DFT results

alpha-Mg3Sb2; WC; mean atomic volume 26 A^3/atom; vs lab value: volume = 26.18 Å³/atom (diffraction)
ThSb2 (space group P4/nmm, #129), -0.75% (110) biaxial strain; DFT-PBEsol; mean atomic volume 28 A^3/atom; vs lab value: unstrained ThSb2 (P4/nmm): volume = 28.97 Å³/atom (diffraction)
Chevrel-phase BaMo6S8, -0.8% (0001) biaxial strain; PET-OMat-S (machine-learned potential); mean atomic volume 20 A^3/atom; vs lab value: unstrained BaMo6S8 (R-3): volume = 19.54 Å³/atom (177 K, diffraction)
Ga5AlP3As3 (space group Pm), +2.4% biaxial strain in the (010) plane; PET-OMAD-S+D3(BJ) (machine-learned potential); mean atomic volume 21 A^3/atom
CuCl (space group I41/amd, #141); MACE-MPA-0 (machine-learned potential); mean atomic volume 25 A^3/atom; vs lab value: CuCl (P63mc): volume = 21.25 Å³/atom (diffraction)
cubic perovskite CsCaCl3 (space group Pm-3m, #221); DFT-PBE; mean atomic volume 33 A^3/atom
MnPtPdNi (space group Pmmm); vdW-DF-cx; mean atomic volume 13 A^3/atom
LuIn3 (space group Pm-3m), -2.4% biaxial strain in the (001) plane; PBE+D3; mean atomic volume 23 A^3/atom; vs lab value: unstrained LuIn3 (Pm-3m): volume = 23.59 Å³/atom (diffraction)
HgBe2SeTe2 (space group I-4m2, #119); DFT-PBE; mean atomic volume 25 A^3/atom
WHfSi2 (space group Pmc21, #26); DFT-PBE; mean atomic volume 16 A^3/atom
Ba2FeNbO6 (space group P4/mmm, #123); DFT-PBEsol; mean atomic volume 13 A^3/atom
WMoO6 (space group Pm, #6); LDA+U; mean atomic volume 12 A^3/atom
calcite-type CdCO3; PBE+D3; mean atomic volume 12 A^3/atom; vs lab value: volume = 11.39 Å³/atom (diffraction)
SiGe3C4 (space group P-43m, #215), +1.5% (111) biaxial strain; DFT-PBEsol; mean atomic volume 12 A^3/atom
Y6ScAlN8 (space group P2/m), +0.5% uniaxial strain along [100]; DFT-PBEsol; mean atomic volume 13 A^3/atom
CoAg (space group Pm-3m, #221); DFT-PBEsol; mean atomic volume 14 A^3/atom